Cd2Mn3O8 [C2/m] / r²SCAN+U / volume: 11.3 Å³ per atom; vs measured: volume 11.22 Å³/atom (diffraction)